Calculated properties

## orthorhombic SnGe₈Pb₃ in Pmm2, No. 25
PBEsol results
formation energy from the elements: 0.18 eV/atom

## Hf3SnSe8 in P2
MACE-MPA-0 (machine-learned potential) results
formation energy from the elements: -0.93 eV/atom

## tetragonal BaZnAg₃ in I4mm, No. 107
r²SCAN+SOC results
formation energy from the elements: -0.19 eV/atom

## rhombohedral K₃InCl₆ in R3̄, No. 148
PBEsol results
mean atomic volume: 30.4 Å3/atom
experimental value: K3InCl6 (P21/c): volume 27.65 Å³/atom (295 K, diffraction)

## triclinic MgGa₂S₃Te in P1, No. 1
PET-OMat-S (machine-learned potential) results
GH: 19.09 GPa
aggregate Young's modulus Y (VRH): 48.50 GPa
largest normal-mode wavenumber at the simulation cell's Brillouin-zone center: 329.5 cm^-1
Poisson's ratio (Voigt–Reuss–Hill average): 0.270
longitudinal acoustic velocity (polycrystalline average): 4.095 km/s
polycrystalline transverse sound velocity: 2.299 km/s

## CaZnOS in P63mc, +1.5% uniaxial strain along [11-20]
r²SCAN+D3(BJ) results
remark: without LO-TO splitting
highest phonon wavenumber at q = 0 (without LO–TO splitting): 626 cm^-1

## monoclinic BaHfSiO₅ in C2/c, No. 15
r2SCAN results
low-frequency dielectric constant: 19.7

## Ta5Cu in P4/mmm
HSE06 results
electronic DOS in a window of about ±0.2 eV centered on the Fermi energy: 0.861 states/eV per atom

## cubic SnSTe in F4̄3m, No. 216
vdW-DF-C09 results
theoretical Eg: 0.00 eV

## tetragonal Rb₂GeF₂Cl₄ in I4/mmm, No. 139
PBEsol results
mean atomic volume: 25.0 Å3/atom

## trigonal BaCoSiO₆ in P312, No. 149, lattice parameters set to BaIrSiO₆ values
MN15-L results
largest on-site spin moment: 2.463 Bohr magnetons

## tetragonal ordered Fe₂Sb₀.₂₅As₀.₇₅ in I4mm, No. 107
PBEsol+DMFT results
largest long-lived d-shell local moment in the paramagnetic state: 2.510 Bohr magnetons
maximum equal-time d-shell moment: 2.735 Bohr magnetons